{"formula": "CuAu", "sg": "P6/mmm", "xc": "GGA-PBEsol", "minimum optical phonon frequency ω_min at the Γ point (imaginary modes negative) [1/cm]": -49.73}
{"formula": "In3Ga2P2Sb3", "sg": "C2", "case": "-1.6% equibiaxial strain in (010)", "xc": "r²SCAN", "strain energy per atom [meV atom⁻¹]": 4.036, "average in-plane stress (σxx + σyy)/2 (tensile > 0) [GPa]": -1.443}
{"formula": "SbAlPAs", "sg": "Cc", "xc": "MACE-MPA-0 (machine-learned potential)", "bulk modulus K [GPa]": 40}
{"formula": "B2 YIr", "sg": "Pm-3m", "experiment": "volume 19.65 Å³/atom (diffraction)", "xc": "r²SCAN+rVV10", "V/N [Å³/atom]": 20}
{"formula": "ordered Ge0.25Si0.75", "sg": "P-4m2", "case": "+1.6% axial strain in the [100] direction", "xc": "GFN1-xTB (tight binding)", "strain energy per atom [meV atom⁻¹]": 1.995, "stress along the uniaxial loading direction (positive for tension) [GPa]": 1.756}
{"formula": "NdNiSi3", "sg": "I4mm", "xc": "PBEsol+U", "electronic density of states near the Fermi level (within about 0.2 eV) [states/eV per atom]": 0.260, "spin polarisation in the vicinity of the Fermi level [%]": 4.96, "largest local magnetic moment (spin contribution) [Bohr magnetons]": 2.875}
{"formula": "CSi3", "sg": "Cmcm", "xc": "SCAN+rVV10", "electronic density of states near the Fermi level (within about 0.2 eV) [states/eV per atom]": 0.086}
{"formula": "LaYPtGe", "sg": "Amm2", "xc": "GGA-PBEsol", "remark": "without LO-TO splitting", "highest-frequency Γ mode without LO–TO splitting [1/cm]": 178}
{"formula": "InGa3P3Sb", "sg": "P3m1", "case": "+1.6% equibiaxial strain in (11-20)", "xc": "r²SCAN+D3(BJ)-ATM+SOC", "strain energy per atom [meV atom⁻¹]": 5.546, "average in-plane stress (σxx + σyy)/2 (tensile > 0) [GPa]": 2.336}
{"formula": "ordered In0.4Ga0.6N", "sg": "I-4m2", "case": "at a pressure of 2 GPa", "experiment": "In0.4Ga0.6N (alloy, P63mc): band gap 2.05 eV (film, optical transmission)", "xc": "HSE", "calculated smallest direct gap [eV]": 1.613}
{"formula": "B2NP", "sg": "P-4m2", "case": "+0.8% biaxial strain in the (001) plane", "xc": "LAK", "electron band mass [m₀]": 0.35}
{"formula": "MgSnN2", "sg": "I-42d", "xc": "r²SCAN", "hole effective mass (harmonic mean over directions) [m₀]": 0.429}
{"formula": "NbRu3Si4", "sg": "R3", "xc": "r²SCAN", "electronic density of states near the Fermi level (within about 0.2 eV) [states/eV per atom]": 0.509}
{"formula": "Ni5PtB6", "sg": "Cm", "xc": "PET-OMat-S (machine-learned potential)", "V/N [Å³/atom]": 9}
{"formula": "ScAu", "sg": "P4/nmm", "xc": "rev-vdW-DF2", "electronic density of states near the Fermi level (within about 0.4 eV) [states/eV per atom]": 0.959}
{"formula": "Mg2ZnCdHf2O8", "sg": "Imm2", "xc": "GGA-PBEsol", "bulk modulus K [GPa]": 143}
{"formula": "Mg3Ca", "sg": "Fm-3m", "xc": "HISS", "electronic density of states near the Fermi level (within about 0.2 eV) [states/eV per atom]": 0.444, "mean Fermi speed [10⁵ m/s]": 8.494}
{"formula": "BaSnF6", "sg": "R-3m", "case": "-2% axial strain in the [11-20] direction", "xc": "HSE", "V/N [Å³/atom]": 15}
{"formula": "TaTi2Co9", "sg": "P-3m1", "xc": "GGA-PBEsol", "E_form [eV per atom]": -0.3}
{"formula": "LaSc2In3", "sg": "P4/mmm", "xc": "WC", "electronic density of states near the Fermi level (within about 0.2 eV) [states/eV per atom]": 0.670}
{"formula": "CdHg2Zn2Se5", "sg": "I-4m2", "case": "-2% equibiaxial strain in (001)", "xc": "PET-OMat-S (machine-learned potential)", "V/N [Å³/atom]": 27}
{"formula": "TiTe", "sg": "P-6m2", "xc": "HSE", "electronic density of states near the Fermi level (within about 0.2 eV) [states/eV per atom]": 0.186, "mean Fermi speed [10⁵ m/s]": 2.654}
{"formula": "GeBiSe3", "sg": "R-3", "xc": "rVV10", "V/N [Å³/atom]": 29}
{"formula": "Sr3ZnGe3Si2", "sg": "P-62m", "xc": "GGA-PBEsol", "elastic modulus C33 [GPa]": 76.68, "elastic modulus C44 [GPa]": 25.39, "isotropic Poisson ratio (VRH)": 0.284, "longitudinal wave speed cL in a polycrystal [km s⁻¹]": 3.976, "isotropic aggregate VS [km s⁻¹]": 2.185, "θD from the mean sound velocity [K]": 256.1}